## K2TlFeO4 (space group No. 82), Ni_Fe defect, 1 out of 4
HSE06 results
remark: not the ground state
theoretical maximum gap around the Fermi energy: 2.075 eV
theoretical gap between the highest occupied and lowest unoccupied levels: 2.075 eV
total spin magnetic moment of the cell: 18 Bohr magnetons
maximum local spin moment: 4.077 Bohr magnetons

## ZrNbAlC (space group No. 187), (11-20) face, d_slab = 7.9 Å
r2SCAN+rVV10 results
DOS near EF (about ±0.2 eV): 0.517 states/eV per atom

## NaNpCO5 (space group No. 31)
HISS results
maximum local spin moment: 1.570 Bohr magnetons

## Pt4S4Se3Te (space group No. 156), Cr_Pt defect (next to 6 Se), 1 out of 12
rVV10 results
energy of substitution: -0.3 eV

## UNi4Sn (space group No. 216), Bi_Sn defect, 1 out of 4
OFR2 results
DOS near EF (about ±0.4 eV): 1.231 states/eV per atom
spin polarization near the Fermi level: 47.71 %
total spin magnetic moment of the cell: 3.58 Bohr magnetons
maximum local spin moment: 1.409 Bohr magnetons

## MnNiF6 (space group No. 148), (11-20) face, d_slab = 9.9 Å
r2SCAN results
E_vac − E_VBM: 8.3 eV

## In2S2Se (space group No. 15), (001) face, d_slab = 11.9 Å
LDA results
remark: doubtful: it includes the strain energy of another functional's geometry
surface formation energy: 0.2 J/m^2

## SrYAgSSe2 (space group No. 63), (110) face, d_slab = 3.9 Å
r2SCAN+rVV10 results
theoretical Eg: 1.5 eV

## Sr2ZrSnO6 (space group P21/c)
PBEsol results
arithmetic mean of the Voigt and Reuss shear moduli: 84.34 GPa
VRH Young's modulus: 214.8 GPa
VRH Poisson's ratio: 0.273
longitudinal sound velocity vl (polycrystalline): 6.741 km s⁻¹
S-wave velocity of the polycrystalline material: 3.766 km s⁻¹

## ZrCu2Ga (space group No. 194), (10-10) face, d_slab = 3.6 Å
PBEsol results
surface formation energy: 2.3 J/m^2

## V2TiMoO8 (space group No. 35), (010) face, d_slab = 9.9 Å
PBEsol results
work function φ: 5.0 eV

## Nb3Te5 (space group No. 1), Va_Nb^{×} defect (site 2 of 6), 32-site supercell
LDA results
theoretical gap between the highest occupied and lowest unoccupied levels: 0.000 eV

## K2UO4 (space group No. 139), (001) face, d_slab = 6.6 Å
r2SCAN results
theoretical Eg: 2.2 eV

## Ir2InO6 (space group No. 162), (11-20) face, d_slab = 7.7 Å
r2SCAN results
work function φ: 5.8 eV

## Rh2CoAl (space group No. 156)
PBEsol results
formation enthalpy: -0.2 eV per atom

## H2MnSeO5 (space group No. 15)
LDA results
remark: not the ground state
maximum local spin moment: 4.768 Bohr magnetons

## Co (space group No. 166)
r2SCAN+rVV10 results
magnetic moment per atom: 1.8 μB/atom
experiment: Co (P63/mmc): saturation moment per atom 1.72 μB (single crystal, Magnetization curves down to 2.4 K)

## Sc3Ru2Pt, (101)-oriented film, around 12 Å thick, {310} surface in the parent cubic setting, substitutional Co on the outermost Ru sites
HSE06 results
remark: doubtful: the result may owe much to the strain of another method's geometry
work function φ: 3.3 eV

## ZrCo6Si6 (space group No. 191)
WC results
DOS near EF (about ±0.4 eV): 0.641 states/eV per atom

## Sn3Ge4 (space group No. 8), Ge_Sn^{×} defect (site 1 of 6), 42-atom host supercell, Sn-rich regime
SG4 results
remark: doubtful: it includes the strain energy of another functional's geometry
ΔEf: 0.0 eV

## Cs2Rh2NiS4, (110)-oriented film, about 8 Å thick, orientation given in the ordered crystal's axes, with selenium in place of the outermost sulfur
HSE06 results
magnetic moment per atom: 0.1 μB/atom

## Sr3Ca5 (space group R-3m), (11-20) surface, 8.0 Å film
MACE-MPA-0 (machine-learned potential) results
surface formation energy: 0.4 J/m^2

## Ti2TaC2N (space group No. 164)
MACE-MPA-0 (machine-learned potential) results
B0: 305 GPa

## K3B6O10Br (space group No. 160), Sr_K defect, 1 out of 6
TASK results
total spin magnetic moment of the cell: 1 Bohr magnetons
maximum local spin moment: 0.219 Bohr magnetons